Simulation summary

Calculations on TiIrSi [Pnma] (+2.4% uniaxial strain along [010]) with DFT (PBEsol) yield a volume of 14.4 Å³/atom.

With DFT (PBE), we obtain for a sheet of WTiMoS6 a lattice constant a of 3.226 Å, a lattice constant b of 16.87 Å, a mean distance to the nearest neighbour of 2.407 Å, a height between the outermost atoms of 3.196 Å, a shortest distance from S to its first shell of neighbours of 2.386 Å and a longest distance from S to its first shell of neighbours of 2.505 Å.

Calculations on orthorhombic perovskite RbNbO₃ with DFT (PBEsol) yield a volume of 13.4 Å³/atom. Experiment gives it a volume of 13.63 Å³/atom (300 K, diffraction).

With DFT (PBEsol), we obtain for tetragonal Mo-Ru-Al compound Mo₅RuAl₂ [P4̄m2, #115] (remark: doubtful) a density of states within about 0.2 eV of the Fermi level of 0.592 states/eV per atom.

Calculations on nitratine (NaNO₃) (at 1.5 GPa) with DFT (PBE) yield a volume of 12.4 Å³/atom. In experiments on NaNO3 (R-3c) at ambient pressure, the volume is 12.48 Å³/atom (293 K, diffraction).

Calculations on Sr2N [R-3m] with DFT (LDA) yield a density of states within about 0.2 eV of the Fermi level of 0.327 states/eV per atom and a mean Fermi velocity of 4.608 10⁵ m/s.

Calculations on trigonal magnesium zinc oxide (Mg₂ZnO₃) [P3̄m1, #164] (+3% uniaxial strain along [0001]) with DFT (PBE) yield a lowest optical phonon at the zone centre (negative if imaginary) of 117.5 cm⁻¹, a mean electronic relative permittivity of 3.789, a long-wavelength refractive index (mean over directions) of 1.947 and a birefringence (extraordinary less ordinary index) of 0.000.

Calculations on monoclinic cadmium manganese telluride (CdMnTe₂) [Cm, #8] (+0.75% shear strain between [100] and [010]) with DFT (PBEsol) yield a largest spin moment on one atom of 4.116 μB, an energy relative to the unstrained cell of 0.072 meV/atom and a shear stress of 0.098 GPa.

With DFT (r2SCAN), we obtain for tetragonal Zr-Rh compound Zr₂Rh [I4/mcm, #140] a lattice constant a of 6.493 Å, a lattice constant c of 5.657 Å, a density of 7.947 g/cm³ and a mean distance to the nearest neighbour of 2.802 Å. Measurements on it find a = 6.493, c = 5.604 Å (CuAl2 type, quenched from 1000 C).

Calculations on orthorhombic ruthenium tungsten niobium oxide (RuW₂NbO₈) [Cmmm, #65] (at 12 GPa) with DFT (r2SCAN) yield a calculated band gap of 0.00 eV.

Calculations on cubic tungsten chloride (WCl₆) [Im3̄m, #229] (+1% biaxial strain in the (001) plane) with rev-vdW-DF2 yield a volume of 35.3 Å³/atom. As measured, unstrained WCl6 (R-3) has a volume of 25.50 Å³/atom (diffraction).

Calculations on monoclinic Si₈C₇Ge [Pm, #6] (+2% biaxial strain in the (100) plane) with PET-OMat-S (machine-learned potential) yield a volume of 11.9 Å³/atom.

With RPBE, we obtain for monoclinic Ta-Mo compound TaMo₇ [C2/m, #12] a lowest optical phonon at the zone centre (negative if imaginary) of 135.2 cm⁻¹.

Calculations on orthorhombic indium scandium aluminum antimonide (InScAl₂Sb₄) [Pmm2, #25] with DFT (PBEsol) yield a formation energy of -0.14 eV/atom.

With DFT (PBEsol), we obtain for orthorhombic AlGaPAs [Pmc2₁, #26] (at 2 GPa) a volume of 21.0 Å³/atom.

With r2SCAN+rVV10, we obtain for half-Heusler TiCoSb [F4̄3m, #216] a volume of 16.6 Å³/atom.

With WC, we obtain for Y6ScInN8 [P2/m] (+0.5% biaxial strain in the (001) plane) a calculated smallest direct gap of 0.449 eV.

Calculations on rhombohedral ordered GaSe₀.₅S₀.₅ [R3m, #160] with SevenNet-l3i5+D3(BJ) (machine-learned potential) (remark: without LO-TO splitting) yield a highest zone-center phonon frequency of 310 cm-1. Experiment gives GaSe0.5S0.5 (alloy, layered hexagonal, P63/mmc) a highest zone-centre phonon of 340 cm⁻¹ (Raman spectroscopy).

With PET-OMat-S (machine-learned potential), we obtain for tetragonal Mn-Pt-Co compound MnPtCo₆ [P4/mmm, #123] (+2.25% shear strain between [001] and [100]) (remark: not the ground state) an energy relative to the unstrained cell of 2.200 meV/atom and a shear stress of 2.664 GPa.

Calculations on monoclinic magnesium manganese oxide (Mg₃MnO₄) [C2/m, #12] (+1.5% uniaxial strain along [001]) with DFT (PBEsol) yield a net magnetic moment of 0.00 μB/atom.

With DFT (PBEsol), we obtain for a sheet of SnBiSbTe4 (+3% uniaxial strain in its plane, at right angles to a shortest lattice vector) an electron affinity of 4.69 eV.

Calculations on orthorhombic tantalum vanadium oxide (TaVO₅) [Cmmm, #65] with DFT (LDA) (remark: doubtful: it includes the strain energy of another functional's geometry) yield a formation energy of -2.63 eV/atom.

Calculations on tetragonal Ti-Pt-Pd compound Ti₆PtPd [P4/mmm, #123] with DFT (PBE) yield a density of states within about 0.2 eV of the Fermi level of 1.732 states/eV per atom.

Calculations on tetragonal Zr₂N₂O [I4/mmm, #139] with DFT (PBE) (remark: doubtful) yield a hole mass (harmonic mean over directions) of 0.672 m_e.

With DFT (PBE), we obtain for tetragonal Li-Ba-Ga compound Li₂BaGa₂ [I4/mmm, #139] a lowest optical phonon at the zone centre (negative if imaginary) of 79.11 cm⁻¹.

Calculations on B2 SiRu with DFT (PBE) yield a density of states within about 0.2 eV of the Fermi level of 0.148 states/eV per atom, a Drude plasma energy (mean over directions) of 5.701 eV and a resistivity times mean free path, ρλ (mean over directions) of 16.93 10⁻¹⁶ Ω m².

Calculations on LiZnPTe4 [I-4] with DFT (PBEsol) (remark: without LO-TO splitting) yield a highest zone-center phonon frequency of 352 cm-1.

With DFT (r2SCAN), we obtain for rhombohedral InBSb₂ [R3m, #160] (at 3 GPa) a lattice constant a of 4.059 Å, a lattice constant c of 21.02 Å, a density of 6.129 g/cm³, a mean distance to the nearest neighbour of 2.410 Å, a shortest distance from In to its first shell of neighbours of 2.693 Å and a longest distance from In to its first shell of neighbours of 2.766 Å.

Calculations on smithsonite (ZnCO3) [R-3c] with DFT (PBEsol) yield a static dielectric constant of 10.3. Measurements on ZnCO3 (R-3c) find a static permittivity of 9.5 (smithsonite).

Calculations on WZ InP (+2.4% uniaxial strain along [0001]) with Vashishta (force field) yield an energy relative to the unstrained cell of 4.891 meV/atom and a uniaxial stress, positive in tension of 2.586 GPa.

Calculations on spinel CdGa2O4 [Fd-3m] (-1% uniaxial strain along [110]) with PET-MAD-S 1.6 (machine-learned potential) yield a volume of 11.4 Å³/atom.

With BLYP, we obtain for YGaAl2N4 [Pm] (on the lattice of InGaAl2N4) a calculated smallest direct gap of 2.871 eV.